Calculated properties

At the PW91 level, calcite CaCO3 in #167 shows an atomic volume of 12.6 Å3/atom. Experimentally, it has a volume of 12.23 Å³/atom (298 K, diffraction).

According to LDA, graphite (C) in #194 (under uniaxial strain of -3% in the [11-20] direction) has an atomic volume of 8.4 Å3/atom. In experiments on unstrained C (P63/mmc), the volume is 8.82 Å³/atom (diffraction).

According to PBEsol, trigonal CaZn2P2 in #164 has an atomic volume of 18.5 Å3/atom. When it is measured, the volume is 19.31 Å³/atom (diffraction).

At the PBEsol level, NaCl-type SrS shows an atomic volume of 26.7 Å3/atom. When it is measured, the volume is 27.27 Å³/atom (diffraction).

At the PET-OMat-S (machine-learned potential) level, rock salt PbSe in #225 (under uniaxial strain of +1.5% in the [001] direction) shows an atomic volume of 30.4 Å3/atom. Experiment gives unstrained PbSe (Fm-3m) a volume of 28.67 Å³/atom (298 K, diffraction).

At the PBE+rVV10L level, rock-salt SnAs in Fm-3m shows an atomic volume of 24.1 Å3/atom.

At the PBEsol level, fluorite-type CoSi2 in #225 (under 15 GPa) shows an atomic volume of 11.7 Å3/atom. Measurements on CoSi2 (Fm-3m) at ambient pressure find a volume of 12.87 Å³/atom (diffraction).

At the r2SCAN level, TiO2(B) in C2/m shows an atomic volume of 12.0 Å3/atom. Experimentally, TiO2 (P42/mnm) has a volume of 10.38 Å³/atom (diffraction).

According to PET-MAD-S 1.6 (machine-learned potential), tetragonal In2AlNAs2 in #119 has an atomic volume of 21.8 Å3/atom.

According to GFN1-xTB (tight binding), cubic AlAs (ε_biax = +0.75% in the (110) plane) has an atomic volume of 21.9 Å3/atom. Measurements on unstrained AlAs (F-43m) find a volume of 22.67 Å³/atom (diffraction).

According to LDA, trigonal SrGaSiH in #156 has an atomic volume of 17.5 Å3/atom. Experiment gives it a volume of 19.00 Å³/atom (diffraction).

At the PBEsol level, matlockite-type PbFBr shows an atomic volume of 21.6 Å3/atom. As measured, it has a volume of 22.10 Å³/atom (diffraction).

At the LDA level, δ-Al3Ni2 in #164 (under 6 GPa) shows an atomic volume of 12.6 Å3/atom.

According to PBE, tetragonal ZrRuPtSi2 in #119 has an atomic volume of 15.8 Å3/atom.

At the r2SCAN level, orthorhombic Si2GeSn in #42 (under uniaxial strain of -1.5% in the [010] direction) shows an atomic volume of 25.2 Å3/atom.

At the PBEsol level, rock salt HfN (ε_biax = +1.2% in the (110) plane) shows an atomic volume of 11.6 Å3/atom. Experimentally, unstrained HfN (Fm-3m) has a volume of 11.53 Å³/atom (diffraction).

According to MACE-MPA-0 (machine-learned potential), rhombohedral MgCN2 in #166 (ε_biax = +2.4% in the (0001) plane) has an atomic volume of 12.0 Å3/atom.

According to RPBE, trigonal Ag2H in #164 has an atomic volume of 13.5 Å3/atom.

At the PET-OMat-S+D3(BJ) (machine-learned potential) level, 2H-SiC (ε_biax = -1.5% in the (10-10) plane) shows an atomic volume of 10.0 Å3/atom. In experiments on unstrained SiC (P63mc), the volume is 10.34 Å³/atom (diffraction).

At the MACE-MPA-0 (machine-learned potential) level, Au2AgSn in P-6m2 shows an atomic volume of 22.7 Å3/atom.

According to rigid-ion Morse (force field), tetragonal TiSiO4 in #119 has an atomic volume of 10.2 Å3/atom.

At the PET-OMat-S (machine-learned potential) level, hexagonal NbMoN2 in #194 shows an atomic volume of 10.6 Å3/atom.

At the LDA level, bcc Cr shows an atomic volume of 10.9 Å3/atom. In the lab, it shows a volume of 11.99 Å³/atom (diffraction).

At the PBEsol level, wurtzite MgSe shows an atomic volume of 26.2 Å3/atom.

According to PET-OMat-S (machine-learned potential), B1 TaC has an atomic volume of 11.2 Å3/atom. Experiment gives it a volume of 11.04 Å³/atom (diffraction).

At the PBE+SOC level, AlB2-type TiB2 shows an atomic volume of 8.6 Å3/atom. When it is measured, the volume is 8.55 Å³/atom (diffraction).

According to PBEsol, CaCu2Sb2 in P-3m1 has an atomic volume of 22.2 Å3/atom.

At the LDA level, 2H-CuInO2 in #194 (under 2 GPa) shows an atomic volume of 13.1 Å3/atom. Experiment gives CuInO2 (R-3m) at ambient pressure a volume of 13.60 Å³/atom (diffraction).

At the PBE level, rutile HfO2 shows an atomic volume of 12.9 Å3/atom. In the lab, HfO2 (P21/c) shows a volume of 11.53 Å³/atom (diffraction).

According to LDA, cubic PbF2 (under 5 GPa) has an atomic volume of 15.3 Å3/atom. When PbF2 (Fm-3m) at ambient pressure is measured, the volume is 17.38 Å³/atom (diffraction).

At the PBEsol level, trigonal SrMg2As2 in #164 shows an atomic volume of 24.6 Å3/atom.

At the PBEsol+D3(BJ) level, Al2BAs3 in I-4m2 (-0.5% biaxial strain in the (110) plane) shows an atomic volume of 19.3 Å3/atom.